Computed values

[SevenNet-l3i5 (machine-learned potential)] FeAs₄ (C2/c, No. 15), +3% (100) biaxial strain: mean atomic volume = 19.2 Å³ per atom
[MACE-MPA-0 (machine-learned potential)] CaIn₂Se₄ (I-42m, No. 121): mean atomic volume = 32.9 Å³ per atom
[r2SCAN+D4] antimony telluride (Sb₂Te₃) (R-3m, No. 166): mean atomic volume = 33.0 Å³ per atom [observed: volume 31.97 Å³/atom (302 K, diffraction)]
[PBE+U] Ba2ScMn3O7 (Pmmm): mean atomic volume = 14.0 Å³ per atom
[PBE+D3(BJ)] TiMoS2Se2 (P3m1), -1% uniaxial strain along [1-100]: mean atomic volume = 18.9 Å³ per atom
[DFT (PBEsol)] InCu₃O₂ (R-3m, No. 166), +0.8% (0001) biaxial strain: mean atomic volume = 15.5 Å³ per atom
[DFT (PBEsol)] Hf4AuMgAl6 (C2/m): mean atomic volume = 17.4 Å³ per atom
[DFT (PBE)] ScAlSi₂O₇ (C2, No. 5): mean atomic volume = 10.7 Å³ per atom
[DFT (PBEsol)] RhPt₂Al (P3m1, No. 156), at a pressure of 10 GPa: mean atomic volume = 13.8 Å³ per atom
[DFT (PBE)] gold diantimonide (AuSb₂) (Pa-3, No. 205): mean atomic volume = 26.0 Å³ per atom [observed: volume 24.60 Å³/atom (diffraction)]
[SevenNet-0 (machine-learned potential)] MoTiTe₄ (P4/mmm, No. 123): mean atomic volume = 25.7 Å³ per atom
[SevenNet-0 (machine-learned potential)] InGaNAs (P3m1): mean atomic volume = 20.0 Å³ per atom
[WC] LaNi₂Ge₂ (I4/mmm, No. 139): mean atomic volume = 17.0 Å³ per atom
[PET-OMAD-S (machine-learned potential)] Sb3As (R-3m), +3% biaxial strain in the (0001) plane: mean atomic volume = 28.5 Å³ per atom
[rigid-ion Morse (force field)] cubic barium titanate (Pm-3m, No. 221): mean atomic volume = 12.8 Å³ per atom [observed: volume 12.87 Å³/atom (diffraction)]
[DFT (r2SCAN)] NaZn2BO3F2 (R32), at 5 GPa: mean atomic volume = 11.3 Å³ per atom
[SevenNet-l3i5 (machine-learned potential)] ordered Cd₂Ge₀.₅Si₀.₅O₄ (P3m1, No. 156): mean atomic volume = 14.2 Å³ per atom
[rigid-ion Morse (force field)] Ba₂TiSnO₆ (P4/mmm, No. 123), -1.5% (110) biaxial strain: mean atomic volume = 13.2 Å³ per atom
[DFT (PBE)] ordered In₀.₂₅Ga₀.₇₅Sb (R3m, No. 160): mean atomic volume = 32.0 Å³ per atom
[vdW-DF-cx] ZrHg₃ (Pm-3m, No. 221): mean atomic volume = 21.0 Å³ per atom [observed: volume 20.79 Å³/atom (diffraction)]
[DFT (PBEsol)] Ga₃P₂As (Imm2, No. 44): mean atomic volume = 20.9 Å³ per atom
[DFT (PBE)] ordered AlAs₀.₅P₀.₅ (R3m, No. 160): mean atomic volume = 22.2 Å³ per atom
[DFT (PBE)] C₂Si (P3m1, No. 156), -3.6% (0001) biaxial strain: mean atomic volume = 8.4 Å³ per atom
[GFN1-xTB (tight binding)] Si₃Ge₂C₃ (Cmm2, No. 35), +1.5% (001) biaxial strain: mean atomic volume = 14.5 Å³ per atom